Within r2SCAN+rVV10 with independent particles and G0W0's gap, at long wavelengths, β-gallium monosulfide (structure relaxed with r2SCAN+rVV10) is found to have a refr. index of 2.43 and a double refraction of 0.0495. In experiments on it, the refractive index is 2.715 (at 633 nm).

Within HSEsol, 3C-carborundum is found to have an elastic stiffness coefficient c33 of 421 GPa, an elastic stiffness coefficient c44 of 263 GPa and an elastic stiffness coefficient c66 of 263 GPa. Experimentally, SiC (F-43m) has a C44 of 252 GPa (β (zincblende)).

Within HSE06 hybrid DFT, geikielite (magnesium titanium trioxide) (R3̄) is found to have an ε_s of 18.0. Measurements on it find a static permittivity of 16 (ceramic, at 1 MHz).

Within PBE0, ThOTe (thorium oxide telluride) (P4/nmm) (remark: it relaxed far from the starting structure) is found to have a theoretical electronic band gap of 2.05 eV. Measurements on it find an optical gap of 1.45 eV (at an unstated temperature, by optical absorption, on a single crystal).

hcp lutecium was studied in revPBE+D3, where its magnetic moment equals 0.00 Bohr magnetons per atom.

Within BLYP, hexagonal perovskite Ba₃MgSb₂O₉ is found to have a mean atomic volume of 15.3 Å3/atom. As measured, it has a volume of 14.21 Å³/atom (diffraction).

Within PET-OMATPES (a learned potential that was trained on r2SCAN), at its own relaxed structure and not DFT's, orthorhombic barium dibromide (Pnma) is found to have a formation energy from the elements of -2.59 eV atom⁻¹. Experiment gives it a formation enthalpy of -757.8 kJ/mol (298.15 K, evaluated thermochemical table).

AlCl₃ (aluminum trichloride) (C2/m) was studied in r2SCAN0, where its lattice parameter a equals 5.937 angstrom, its cell parameter along the b axis equals 10.280 angstrom, its lattice constant c equals 6.377 angstrom and its β angle equals 107.46 deg. In experiments on AlCl3 (C2/m), a = 5.914, b = 10.234, c = 6.148 Å (diffraction structure refinement, on the paper's own axes).

Within DFT (PBE), MnPS3 (C2/m) (remark: in its own antiferromagnetic order) is found to have a magnetic moment of 0.00 Bohr magnetons per atom.

LiEuPSe₄ (Ama2) was studied in HSEsol, where its theoretical smallest valence-to-conduction band separation at the same k-point equals 1.48 eV. When it is measured, the optical gap is 2.0 eV (at an unstated temperature).

cubic zirconium oxide (Fm3̄m) was studied in HSEsol, where its formation energy from the elements equals -3.66 eV atom⁻¹. As measured, ZrO2 (baddeleyite, P21/c) has a formation enthalpy of -1100.6 kJ/mol (298 K).

sursassite Mn₂Al₃Si₃O₁₁(OH)₃ was studied in rev-vdW-DF2, where its lattice parameter a equals 8.678 angstrom, its cell parameter along the b axis equals 5.777 angstrom, its lattice constant c equals 9.704 angstrom and its β angle equals 109.11 deg.

Within DD-r2SCANH, Ba₃Er₂P₄S₁₆ (Pbcn) (at the r²SCAN equilibrium geometry) (remark: 4f levels left out) is found to have a theoretical smallest valence-to-conduction band separation at the same k-point of 4.12 eV.

Within r2SCANh, monoclinic potassium lutetium double tungstate (remark: the highest polar mode's) is found to have a zone-center transverse-optic mode frequency ω_TO of 946 cm⁻¹.

Zn2SiO4 (R-3) was studied in optB88-vdW, where its formation energy from the elements equals -2.21 eV atom⁻¹. Measurements on it find a formation enthalpy of -1644 kJ/mol.

Within optB86b-vdW, forsterite (dimagnesium silicate) is found to have a bulk modulus B of 124 GPa. Experimentally, it has a bulk modulus of 127 GPa (olivine, 300 K).

Within HSE06+D3, YbB₆ (ytterbium hexaboride) (Pm3̄m) is found to have a mean atomic volume of 9.8 Å3/atom.

T′-phase neodymium copper oxide (using the r2SCAN+U-optimized structure) was studied in r2SCAN+U with independent particles and HSE06's gap, at 589 nm, where its refr. index equals 2.27 and its double refraction equals 0.383.

Rb2ZrF6 (P-3m1) was studied in vdW-DF2 (remark: without LO-TO splitting), where its highest-frequency Γ mode without LO–TO splitting equals 543 cm⁻¹.

Within rVV10, Ba₂YGaTe₅ (Cmc2₁) is found to have a formation energy from the elements of -1.31 eV atom⁻¹.

ScNi (Pm3̄m) was studied in vdW-DF-cx, where its mean atomic volume equals 15.3 Å3/atom. In the lab, it shows a volume of 15.94 Å³/atom (diffraction).

Within r2SCAN0, NiTa₂O₆ (nickel tantalate) (P4₂/mnm) is found to have a theoretical smallest valence-to-conduction band separation at the same k-point of 5.66 eV.

GdScO3 (Pnma) was studied in HSEsol, where its lattice parameter a equals 5.699 angstrom, its cell parameter along the b axis equals 7.875 angstrom and its lattice constant c equals 5.435 angstrom. In experiments on it, a = 5.481, c = 7.929 Å (orthorhombic perovskite, Pbnm setting, on the paper's own axes).

tetragonal CsPb2Br5 (I4/mcm) (on the r2SCAN+rVV10 structure) was studied in G0W0 from r2SCAN, where its theoretical electronic band gap equals 4.85 eV. In experiments on CsPb2Br5 (I4/mcm), the optical gap is 3.26 eV (tetragonal, powder, UV-visible absorption spectroscopy).

GdPt (Pnma) was studied in optB88-vdW, where its mean atomic volume equals 22.8 Å3/atom. Experimentally, GdPt (Pnma) has a volume of 22.25 Å³/atom (diffraction).

K₂AgIn₃Se₆ (C2/c) was studied in DFT (PBEsol), where its lattice parameter a equals 11.662 angstrom, its cell parameter along the b axis equals 11.653 angstrom, its lattice constant c equals 21.298 angstrom and its β angle equals 98.13 deg.

Rb(H₂SeO₃)(HSeO₃) (P2₁2₁2₁) was studied in vdW-DF2, where its theoretical electronic band gap equals 3.70 eV. In the lab, it shows an optical gap of 4.84 eV (single crystal, 293 K, optical absorption edge).

Within PBE+D3, K3CdB5O10 (P21/c) is found to have a theoretical electronic band gap of 3.87 eV.

A15 Mo₃Al (Pm3̄n) was studied in DFT (PBEsol), where its lattice parameter a equals 4.922 angstrom. When it is measured, a = 4.95 Å (A15).

Within B3LYP, pyrochlore yttrium dititanate (at the r²SCAN equilibrium geometry) is found to have a theoretical electronic band gap of 4.75 eV.

3R-zirconium(II) chloride was studied in DFT (PBE), where its lattice constant c equals 22.576 angstrom. Experiment gives it a = 3.382, c = 19.378 Å (3-layer polytype, single crystal, single-crystal X-ray diffraction).

Ca₄GdO(BO₃)₃ (gadolinium calcium oxoborate) (Cm) (structure relaxed with r2SCAN+rVV10) was studied in HSE06 hybrid DFT (remark: on the structure from r²SCAN+rVV10, of the electrons alone, at long wavelengths), where its refr. index equals 1.71 and its double refraction equals 0.0351. As measured, Ca4GdO(BO3)3 (Cm) has a size of the birefringence of 0.033 (single crystal, at 1064 nm).